CoNi3 (Imm2), (100) surface, 3.7 Å film by HSE → theoretical band gap 0.0 eV
MgPtO3 (R3c), Zn substituting for Mg, 1 in 8 by DD-RSH-CAM → theoretical widest DOS gap near the Fermi level E_F 3.062 eV, theoretical HOMO-LUMO gap 3.062 eV
rhombohedral InSc3O6 (R-3, rhombohedral), Pb at the Sc position (site 1 of 2), 1 in 12 by GGA-PBEsol → cell spin magnetic moment 0.996 Bohr magnetons, max. atomic spin moment m_s 0.252 Bohr magnetons
orthorhombic MgRb2HF3 (100) surface (Immm, orthorhombic), 4.0 Å film by HISS+SOC → theoretical minimum direct energy gap 5.224 eV
rhombohedral LuSF (11-20) surface (R-3m, rhombohedral), 3.9 Å film by HSE → surface energy γ 0.5 J/m²
MgIr8 (I4/mmm) by HSE → density of electronic states g(E) within roughly 0.2 eV on either side of the Fermi level 0.652 states/eV per atom
orthorhombic copper germanium selenide, Co at the Cu position, 25% Co by DFT-LDA → density of electronic states g(E) within roughly 0.4 eV on either side of the Fermi level 0.410 states/eV per atom, spin polarisation in the vicinity of the Fermi level -45.51 %, cell spin magnetic moment 2.098 Bohr magnetons, max. atomic spin moment m_s 1.688 Bohr magnetons
tetragonal EuBa3H4Cl4 (I4mm, tetragonal) by LDA+U → max. atomic spin moment m_s 6.760 Bohr magnetons
HfCoPtIn (R3m), neutral Co vacancy, 32-atom cell, from the pure elements by GGA-PBEsol → ΔE_f -0.3 eV
MgCaS2, slab cut parallel to the (001) plane, about 8 Å thick (on the ordered crystal's own axes), with Cd for the outermost Mg by HSE → ionization energy 5.7 eV
ReSTe (F-43m), Sn substituting for Re, 1 in 16 by GGA-PBEsol (remark: doubtful: the moment doesn't fit the electron count, so bands are partly filled on this k-mesh) → cell spin magnetic moment 1.75 Bohr magnetons, max. atomic spin moment m_s 0.352 Bohr magnetons
cubic SnPtHf6 (Pm-3, cubic), neutral Pt monovacancy, 32-atom cell, from the pure elements by MACE-MPA-0 (machine-learned potential) → ΔE_f 4.7 eV
cubic InFe4Ti (F-43m, cubic), neutral antisite Ti on the In sublattice, 24-atom cell by r²SCAN (remark: doubtful) → density of electronic states g(E) within roughly 0.4 eV on either side of the Fermi level 0.647 states/eV per atom, spin polarisation in the vicinity of the Fermi level -24.51 %, cell spin magnetic moment 30.13 Bohr magnetons, max. atomic spin moment m_s 2.481 Bohr magnetons
tetragonal Ru2MnMoTa2 (I4mm, tetragonal) by HISS → theoretical band gap 0.0 eV
HgSrO2, slab cut parallel to the (11-20) plane, about 12 Å thick, with Mg for the outermost Hg by HSE → theoretical band gap 3.5 eV
hexagonal IrV2C (11-20) surface (P6_3/mmc, hexagonal), 5.6 Å film by HSE (remark: doubtful: it includes the strain energy of another functional's geometry) → surface energy γ 3.5 J/m²
tetragonal SnCdPb2Te4 (110) surface (P4mm, tetragonal), 9.5 Å film by r²SCAN → average distance from each atom to its closest neighbor 3.018 Å, slab thickness d between the centres of the outermost atoms 6.581 Å, min. internuclear distance 2.890 Å
tetragonal NiMn2Cr (110) surface (P4/mmm, tetragonal), 4.1 Å film by PBEsol+DMFT → theoretical band gap 0.0 eV
monoclinic S (elemental sulfur) (C2/c, monoclinic) by rev-vdW-DF2 → lattice constant a 5.356 Å, length of lattice vector b 7.603 Å, c-axis length 5.149 Å, D_calc 2.206 g/cm3, average distance from each atom to its closest neighbor 1.987 Å, average nearest-neighbor distance around S (CN = 2) 2.106 Å; vs lab value: a = 12.533, b = 10.275 Å (single crystal, 163 K, single-crystal X-ray diffraction, on the paper's own axes), density 2.103 g/cm³ (S10, 163 K)
cubic titanium disulphide (Fd-3m, cubic), Y at the Ti position, 1 in 16 by GGA-PBEsol → lattice constant a 9.718 Å, ⟨d_NN⟩ (dopant site, 6-fold coordination) 2.659 Å, relative change in volume per atom 3.094 %
rhombohedral Zn2IrSr (11-20) surface (R-3m, rhombohedral), 10.7 Å film by r²SCAN → density of electronic states g(E) within roughly 0.2 eV on either side of the Fermi level 0.526 states/eV per atom
trigonal Ga3PtFe2U3 (P3, trigonal) by GGA-PBEsol → lattice constant a 6.559 Å, c-axis length 4.009 Å
triclinic Bi5Sn2Ba4 (P-1, triclinic), neutral O interstitial, 33-atom cell, from the pure elements by SOGGA11 (remark: doubtful: it includes the strain energy of another functional's geometry) → ΔE_f -2.0 eV
trigonal SiC (carborundum) (P3m1, trigonal), Ir at the Si position (site 5 of 5), 1 in 20 by LAK (remark: doubtful: it includes the strain energy of another functional's geometry) → energy of substitution 4.4 eV